When monoclinic Sc(CN$_{2}$)F in P2/m is calculated with r2SCAN, the bulk modulus is 69 GPa.
We ran r2SCAN on tetragonal lanthanum gallium germanide (La$_{2}$GaGe$_{2}$) in P4/mbm and found that its bulk modulus is 60 GPa.
When monoclinic cerium chromium aluminum carbide (Ce$_{2}$Cr$_{4}$Al$_{3}$C$_{3}$) in C2/m is calculated with r2SCAN, the bulk modulus is 119 GPa.
When TiNiSi-type LaPtSn in Pnma is calculated with r2SCAN, the bulk modulus is 99 GPa.
We ran r2SCAN on monoclinic lutetium hafnium oxide (Lu$_{2}$HfO$_{5}$) in Cc and found that its bulk modulus is 168 GPa.
We ran r²SCAN+rVV10 on tetragonal BaSi$_{2}$As$_{2}$ in P4$_{2}$mc and found that its bulk modulus is 59 GPa.
When Ca2MnSbO6 in P-1 is calculated with r2SCAN, the bulk modulus is 156 GPa.
We ran r2SCAN on Ca2AlSi2 in P4/mbm and found that its bulk modulus is 63 GPa.
When clausthalite (PbSe) is calculated with r²SCAN+rVV10, the bulk modulus is 54 GPa. Experiment gives it a bulk modulus of 54 GPa (cubic, from elastic constants).
We ran r2SCAN on La2Pd2In in P4/mbm and found that its bulk modulus is 75 GPa. Experiment gives it a bulk modulus of 48 GPa (linear compressibilities under hydrostatic pressure).
When alpha-BeSO$_{4}$ is calculated with r²SCAN+rVV10, the bulk modulus is 39 GPa.
When Ni3CuBe2Si2 in P-4m2 is calculated with r2SCAN, the bulk modulus is 202 GPa.
We ran PBE on hexagonal tungsten boride (WB) in P$\bar{6}$m2 and found that its bulk modulus is 290 GPa. As measured, WB (I41/amd) has a bulk modulus of 381 GPa (powder, radial X-ray diffraction in a diamond anvil cell to 36 GPa).
We ran r2SCAN on tetragonal barium strontium copper oxide (BaSrCu$_{4}$O$_{4}$) in I$\bar{4}$m2 and found that its bulk modulus is 79 GPa.
When cubic lithium nickel copper germanide (LiNiCuGe) in F$\bar{4}$3m is calculated with r2SCAN, the bulk modulus is 125 GPa.
When Rb2KAlF6 in Fm-3m is calculated with r2SCAN, the bulk modulus is 45 GPa.
When trigonal thallium bismuth telluride (TlBiTe$_{2}$) in P$\bar{3}$m1 is calculated with r²SCAN+rVV10, the bulk modulus is 34 GPa.
We ran r2SCAN on trigonal sodium zinc arsenide (NaZn$_{4}$As$_{3}$) in P$\bar{3}$m1 and found that its bulk modulus is 51 GPa.
We ran r2SCAN on rhombohedral W$_{4}$Ga intermetallic in R$\bar{3}$m and found that its bulk modulus is 273 GPa.
We ran PBE on orthorhombic LaGdCu$_{7}$ intermetallic in Cmc2$_{1}$ and found that its bulk modulus is 90 GPa.
We ran r2SCAN on rhombohedral perovskite HgTiO$_{3}$ in R$\bar{3}$c and found that its bulk modulus is 205 GPa.
When orthorhombic sodium yttrium copper oxide (NaYCu$_{2}$O$_{4}$) in Cmmm is calculated with r²SCAN+rVV10, the bulk modulus is 124 GPa.
We ran PBE on hexagonal rhenium manganese boride (ReMnB$_{4}$) in P$\bar{6}$m2 and found that its bulk modulus is 311 GPa.
We ran r²SCAN+rVV10 on tetragonal thallium mercury telluride (Tl$_{2}$HgTe$_{4}$) in I$\bar{4}$2d (ISPIN = 1) and found that its bulk modulus is 22 GPa.